Calculated properties

crystal  symmetry  case  method  remark  result  measured
CdAl$_{4}$As$_{4}$Se  R3m  -  G0W0 with spin-orbit coupling  -  calculated band gap E$_{g}$ 2.52 eV  -
tetragonal LaVO4  I41/amd  -  r²SCAN  -  net spin moment 0.00 Bohr magnetons per atom  -
ScHBr$_{2}$  P6$_{3}$/mmc  -  r2SCAN+rVV10  -  r2SCAN-BTE phonon thermal conductivity at 300 K, maximised over all directions 15.48 W/(m·K)  -
Ga2Se5  I4/m  gap: HSE06, wavelength: 800, thickness: 500  r2SCAN+rVV10 with independent particles and HSE06's gap, where absorption reaches 1 per μm  by direct transitions alone, 0.07 eV above the indirect gap  threshold energy hν for an absorption coefficient of 1 per micron 2.36 eV  -
GdMnGe$_{2}$O$_{7}$  Cmme  -  r2SCAN+U  -  theoretical density 6.17 g/cm3; energy relative to competing phases -1 meV per atom  -
MgGe2O3  Pnma  -  HSE06  -  calculated minimum vertical gap between the valence and conduction bands 2.73 eV  -
BaSnSb$_{2}$  Pnma  -  r2SCAN+rVV10  -  shear modulus 11 GPa; modulus of elasticity 30 GPa  -
Ni$_{2}$GaS$_{3}$  Cc  (13$\bar{3}$) facet, spin-restricted  PBEsol  -  surface formation energy 0.56 J m⁻²  -
Ca2Ta2O7  Fd-3m  -  HSE06  -  total (electronic + ionic) dielectric constant 60.4  Ca2Ta2O7 (monoclinic weberite polytype): static permittivity 22.6 (ceramic, microwave frequency, corrected for porosity)
Ca$_{3}$YIn$_{4}$  Im$\bar{3}$m  -  r²SCAN  -  minimum over directions of the r2SCAN phonon-limited resistivity ρ at 300 K 19.01 μΩ-cm; resistivity anisotropy ρ$_{max}$/ρ$_{min}$ (r2SCAN) 1.00; phonon-limited resistivity at 77 K from the Ziman formula (r2SCAN) 4.07 μΩ-cm; temperature coefficient of the phonon-limited resistivity at 300 K in r2SCAN 0.343 % per K; Drude relaxation time at 300 K (r2SCAN) 8.6 fs; ħω_p (r²SCAN) 5.48 eV  -
C2F6  C2/m  -  HSE06  -  calculated band gap E$_{g}$ 10.85 eV  -
potassium metaborate  R$\bar{3}$c  -  Boltzmann equation in r2SCAN  -  coherence fraction κ$_{C}$/(κ$_{P}$ + κ$_{C}$) at 300 K from r2SCAN BTE calculations 33.23 %; max-to-min anisotropy ratio of the phonon thermal conductivity at 300 K from r²SCAN BTE calculations 1.36; κ$_{lat}$ along the lowest-conductivity axis (T = 300 K, BTE, r²SCAN) 0.83 W/(m·K); r2SCAN Boltzmann-equation mean phonon linewidth relative to frequency at 300 K 4.74 %; average κ$_{L}$ (r2SCAN, 300 K) 1.03 W/(m·K)  -
K2Zn3SiAs4  C222  temperature: 300, mass of: K, mass: 5.4  Boltzmann equation in r2SCAN, with K's mass set to 5.4  -  κ$_{l}$,avg (300 K, BTE, r2SCAN, mass of one element modified) 2.00 W/(m·K); phonon thermal conductivity κ$_{ph}$ in the highest-κ direction at 300 K, from the Boltzmann equation with r2SCAN and a modified mass for one element 2.61 W/(m·K); smallest principal component of the lattice thermal conductivity tensor at 300 K from the Boltzmann transport equation with r²SCAN and a modified mass for one element 0.81 W/(m·K); r2SCAN-BTE phonon thermal conductivity anisotropy factor (highest/lowest direction) at 300 K after changing the atomic mass of one element 3.21; isotopically pure average lattice thermal conductivity at 300 K (r2SCAN, BTE, one element's mass changed) 2.01 W/(m·K); mean phonon Γ/ω at 300 K (r2SCAN BTE, atomic mass of one species altered) 4.42 %  -
CaFeOSe  Pnma  -  HSE06  -  calculated minimum vertical gap between the valence and conduction bands 3.10 eV  CaFeOSe (polar orthorhombic layered polymorph (Cmc21)): band gap 2.11 eV (powder, diffuse reflectance UV-visible spectroscopy)
SrPd  Pm$\bar{3}$m  spin-orbit: if heavy  isotropic Eliashberg theory in r2SCAN  -  r2SCAN superconducting transition temperature from isotropic Eliashberg theory including any spin-orbit correction 0.0 K  -
PbCu$_{2}$SiS$_{4}$  P3$_{2}$21  -  r²SCAN  -  atomic volume 20.0 Å³/atom  -
Li$_{4}$TiS$_{4}$  I$\bar{4}$2m  -  r²SCAN  -  theoretical density 1.83 g/cm3; energy relative to competing phases 35 meV per atom; energy of cohesion 4.04 eV per atom  -
zinc-blende GeSi  F-43m  (111) surface  r²SCAN  may be polar  surface formation energy 1.59 J m⁻²  -
CsNa$_{2}$Be$_{6}$(BO$_{3}$)$_{5}$  C2  -  r²SCAN  -  BTE-calculated LTC along the a axis at 300 K using r2SCAN 1.45 W/(m·K); b-axis κ$_{l}$ at T = 300 K obtained by solving the BTE with the r²SCAN functional 1.79 W/(m·K); r2SCAN BTE lattice thermal conductivity along c at 300 K 1.65 W/(m·K); Λ at κ$_{cum}$/κ$_{L}$ = 0.5 (r2SCAN phonon BTE, 300 K) 1.8 nm; average lattice thermal conductivity κ$_{L}$ at 300 K without isotope scattering (Boltzmann transport equation, r2SCAN) 1.69 W/(m·K); four-phonon scattering rate of heat-carrying phonons normalized to their total rate at 300 K (Boltzmann equation, r2SCAN functional) 19.8 %  -
LiY$_{2}$Ti$_{2}$O$_{5}$S$_{2}$  Immm  -  r²SCAN  the magnetic order is undecided  largest atom-resolved magnetic moment 0.27 μ_B; μ_0M_s 0.05 T; absolute value of the spin polarization at E$_{F}$ 36 %; min(E$_{non}$-FM) − E$_{FM}$ 0.0 meV per magnetic atom  -
D022 NbPd$_{3}$  -  -  r2SCAN, at 300 K with vibrations  -  V(300 K) from r2SCAN with phonon contributions 15.41 Å³/atom  volume 14.90 Å³/atom (diffraction)
Na$_{2}$UTeO$_{7}$  Imma  temperature: 900, bands: hse06, carriers: electrons, doping: 19  perturbation theory (r2SCAN)  -  ε$_{∞}$ (AMSET input) 3.6  -
Rb$_{6}$Si$_{10}$O$_{23}$  Amm2  -  r²SCAN  -  theoretical density 3.14 g/cm3; energy relative to competing phases 0 meV per atom; energy of cohesion 5.82 eV per atom  -
CuVO$_{4}$  Imma  -  r2SCAN+U+rVV10  -  atomic volume 10.6 Å³/atom  -
Li2Tl2GeTe4  C222  -  r2SCAN+rVV10  -  net spin moment 0.00 Bohr magnetons per atom  -
ordered CdSnAs$_{1.5}$P$_{0.5}$  C2  -  HSE06  k-mesh untested  BTE-calculated a-axis lattice thermal conductivity κ$_{L}$ at T = 300 K at the HSE06 level 9.85 W/(m·K); lattice thermal conductivity along the b axis at 300 K from the Boltzmann transport equation with HSE06 10.05 W/(m·K); HSE06 κ$_{ph}$(300 K) along the crystallographic c axis from the Peierls–Boltzmann equation 9.11 W/(m·K); directionally averaged lattice thermal conductivity κ$_{L}$ of the isotopically pure crystal at 300 K from the HSE06 phonon BTE 9.83 W/(m·K); lattice contribution to the thermal conductivity at 300 K, maximum over all directions (Boltzmann transport, HSE06) 10.05 W/(m·K)  -
YSb3Se6  P21/m  -  HSE06  -  calculated band gap E$_{g}$ 1.23 eV  -
ordered Hf$_{0.5}$Ti$_{0.5}$Pd$_{3}$  P6$_{3}$/mmc  -  r2SCAN, from the optical spectrum  -  plasma frequency ω$_{p}$ of the free electrons 2.64 eV  -
Ba$_{4}$TiO$_{6}$  R$\bar{3}$c  -  r²SCAN  -  shear modulus 42 GPa; modulus of elasticity 108 GPa  -
potassium hydrosulfide  P2$_{1}$/m  (111) facet  r²SCAN  -  surface formation energy 0.19 J m⁻²  -
Ag$_{2}$CdSiO$_{4}$  I$\bar{4}$  (301) facet  r²SCAN  -  surface formation energy 0.70 J m⁻²  -
ordered Sc$_{0.125}$Al$_{0.875}$N  Cm  -  Boltzmann equation in r2SCAN  -  max-to-min anisotropy ratio of the phonon thermal conductivity at 300 K from r²SCAN BTE calculations 1.07; κ$_{lat}$ along the lowest-conductivity axis (T = 300 K, BTE, r²SCAN) 98.10 W/(m·K); r2SCAN Boltzmann-equation mean phonon linewidth relative to frequency at 300 K 0.25 %; Tr(κ$_{L}$)/3 at 300 K from DFT (r2SCAN) and the Boltzmann transport equation 102.53 W/(m·K); average lattice thermal conductivity at 300 K for a grain size of 20 nm (r2SCAN) 17.1 W/(m·K)  -